Simulation summary

According to PET-MAD-S 1.6+D3(BJ) (machine-learned potential), AlBNP in P-6m2, hexagonal has an elastic constant C44 of 6.60 GPa.

According to PET-OMat-S (machine-learned potential), Al6As3P2Sb in P3m1, trigonal has an elastic constant C44 of 33.74 GPa, a Poisson's ratio (Hill average) of 0.289, a longitudinal speed of sound in a polycrystal of 5.472 km/s, a transverse speed of sound in a polycrystal of 2.980 km/s and an elastic Debye temperature of 372.8 K.

According to DFT-LDA, Bi2GeSnTe5 in R3m, rhombohedral has an elastic constant C44 of 14.04 GPa.

According to MACE-MPA-0 (machine-learned potential), Fe3Ir2Co3Ga2 in P4mm has an elastic constant C44 of 118.7 GPa.

At the PET-MAD-S 1.6 (machine-learned potential) level, the potassium silver iodide KAgI2 in P-3m1, trigonal shows an elastic constant C44 of 9.59 GPa, a Poisson's ratio (Hill average) of 0.351, a longitudinal speed of sound in a polycrystal of 2.562 km/s, a transverse speed of sound in a polycrystal of 1.229 km/s and an elastic Debye temperature of 125.5 K.

According to PET-OMat-S (machine-learned potential), Ge2PbSi in P3m1, trigonal has an elastic constant C44 of 24.57 GPa, a Poisson's ratio (Hill average) of 0.263, a longitudinal speed of sound in a polycrystal of 3.782 km/s, a transverse speed of sound in a polycrystal of 2.146 km/s and an elastic Debye temperature of 235.6 K.

At the PET-OMAD-S (machine-learned potential) level, ZrWVC3 in P3m1 shows an elastic constant C44 of 205.5 GPa.

At the MACE-MPA-0 (machine-learned potential) level, Ge9Si5 in R3m, rhombohedral shows an elastic constant C44 of 37.74 GPa, a Poisson's ratio (Hill average) of 0.261, a Vickers hardness (empirical estimate) of 6.497 GPa, a longitudinal speed of sound in a polycrystal of 5.599 km/s, a transverse speed of sound in a polycrystal of 3.184 km/s and an elastic Debye temperature of 375.0 K.

At the PET-OMAD-S (machine-learned potential) level, intermetallic RbMgBi in P4/nmm, tetragonal shows an elastic constant C44 of 8.75 GPa, a Poisson's ratio (Hill average) of 0.243, a longitudinal speed of sound in a polycrystal of 2.551 km/s, a transverse speed of sound in a polycrystal of 1.487 km/s and an elastic Debye temperature of 150.1 K.

At the PET-OMat-S (machine-learned potential) level, COV2 in R-3m, rhombohedral shows an elastic constant C44 of 95.07 GPa, a Poisson's ratio (Hill average) of 0.274, a longitudinal speed of sound in a polycrystal of 7.712 km/s, a transverse speed of sound in a polycrystal of 4.305 km/s and an elastic Debye temperature of 663.3 K.

At the MEAM (force field) level, intermetallic MnFeCo3Ni3 in P-4m2, tetragonal shows an elastic constant C44 of 93.47 GPa, a Poisson's ratio (Hill average) of 0.326, a longitudinal speed of sound in a polycrystal of 5.902 km/s, a transverse speed of sound in a polycrystal of 3.002 km/s and an elastic Debye temperature of 446.5 K.

According to r2SCAN meta-GGA, NbAs in I41md has an elastic constant C44 of 90.13 GPa, a Poisson's ratio (Hill average) of 0.267, a longitudinal speed of sound in a polycrystal of 6.131 km/s, a transverse speed of sound in a polycrystal of 3.459 km/s and an elastic Debye temperature of 440.5 K. In the lab, it shows a Debye temperature of 450 K (Weyl semimetal phase, single crystal, calorimetric, thermal relaxation calorimetry).

According to MACE-MPA-0 (machine-learned potential), AlGa2P2Sb in P3m1, trigonal has an elastic constant C44 of 30.48 GPa, a Poisson's ratio (Hill average) of 0.296, a Vickers hardness (empirical estimate) of 4.947 GPa, a longitudinal speed of sound in a polycrystal of 5.228 km/s, a transverse speed of sound in a polycrystal of 2.813 km/s and an elastic Debye temperature of 326.9 K.

According to GFN1-xTB (tight binding), Ge2Si in P3m1, trigonal has an elastic constant C44 of 34.25 GPa, a Poisson's ratio (Hill average) of 0.281, a Vickers hardness (empirical estimate) of 5.725 GPa, a longitudinal speed of sound in a polycrystal of 5.522 km/s, a transverse speed of sound in a polycrystal of 3.050 km/s and an elastic Debye temperature of 353.0 K.

According to MACE-MPA-0 (machine-learned potential), the cesium lithium bismuth oxide CsLi6BiO6 in R-3m, rhombohedral has an elastic constant C44 of 51.43 GPa, a Poisson's ratio (Hill average) of 0.236, a longitudinal speed of sound in a polycrystal of 5.743 km/s, a transverse speed of sound in a polycrystal of 3.377 km/s and an elastic Debye temperature of 489.6 K.

According to r2SCAN meta-GGA, cubic perovskite FeO3Sr has an elastic constant C44 of 115.0 GPa, a largest spin moment on one atom of 3.362 μB, a Poisson's ratio (Hill average) of 0.228, a longitudinal speed of sound in a polycrystal of 7.253 km/s, a transverse speed of sound in a polycrystal of 4.306 km/s and an elastic Debye temperature of 633.2 K. In experiments on it, the ordered moment is 2.7 μB (cubic perovskite, for Fe, 77 K, stoichiometric, helical order).

According to PBE+D3(BJ), intermetallic PtPb2 in P-3m1, trigonal (with the lattice vectors of PtSb2) has an elastic constant C44 of 54.12 GPa.

According to Stillinger-Weber (force field), CdSSeZn in P3m1, trigonal has an elastic constant C44 of 33.80 GPa, a Poisson's ratio (Hill average) of 0.282, a longitudinal speed of sound in a polycrystal of 4.771 km/s, a transverse speed of sound in a polycrystal of 2.628 km/s and an elastic Debye temperature of 304.0 K.

According to MACE-MPA-0 (machine-learned potential), intermetallic La2Ni8InGa in P-6m2, hexagonal has an elastic constant C44 of 48.13 GPa, a Poisson's ratio (Hill average) of 0.328, a longitudinal speed of sound in a polycrystal of 4.721 km/s, a transverse speed of sound in a polycrystal of 2.390 km/s and an elastic Debye temperature of 318.9 K.

According to PET-OMat-S (machine-learned potential), alpha-MoB2 in P6/mmm has an elastic constant C44 of 144.1 GPa, a Poisson's ratio (Hill average) of 0.267, a longitudinal speed of sound in a polycrystal of 8.115 km/s, a transverse speed of sound in a polycrystal of 4.577 km/s and an elastic Debye temperature of 734.3 K. When MoB2 (phase not stated) is measured, the Debye temperature is 534 K (calorimetric, low-temperature heat capacity).

At the DFT-LDA level, CaAgAs in P63/mmc shows an elastic constant C44 of 31.69 GPa, a Poisson's ratio (Hill average) of 0.274, a longitudinal speed of sound in a polycrystal of 4.432 km/s, a transverse speed of sound in a polycrystal of 2.474 km/s and an elastic Debye temperature of 297.9 K. In the lab, CaAgAs (P-62m) shows a Debye temperature of 278 K (single crystal, calorimetric, low-temperature Cp/T fit with T^3 and T^5 terms).

At the DFT (PBEsol) level, Ag in Fm-3m, cubic shows an elastic constant C44 of 52.67 GPa, a Poisson's ratio (Hill average) of 0.368, a longitudinal speed of sound in a polycrystal of 3.921 km/s, a transverse speed of sound in a polycrystal of 1.792 km/s and an elastic Debye temperature of 235.3 K. In experiments on it, the C44 is 45.4 GPa (cubic, 298 K), the Poisson's ratio is 0.37 (polycrystal, 295 K), the longitudinal speed of sound is 3700 m/s (298 K, approximate typical value), the transverse speed of sound is 1590 m/s (from measured elastic properties) and the Debye temperature is 226 K (fcc, calorimetric, low-temperature limit).

According to GFN1-xTB (tight binding), ordered PbS0.2Te0.8 in I4/mmm, tetragonal has an elastic constant C44 of 13.46 GPa, a Poisson's ratio (Hill average) of 0.296, a longitudinal speed of sound in a polycrystal of 4.077 km/s, a transverse speed of sound in a polycrystal of 2.193 km/s and an elastic Debye temperature of 237.9 K.

At the PET-OMat-S (machine-learned potential) level, the indium gallium yttrium nitride In3GaYN5 in R3m, rhombohedral shows an elastic constant C44 of 26.02 GPa, a Poisson's ratio (Hill average) of 0.350, a longitudinal speed of sound in a polycrystal of 5.346 km/s, a transverse speed of sound in a polycrystal of 2.567 km/s and an elastic Debye temperature of 342.9 K.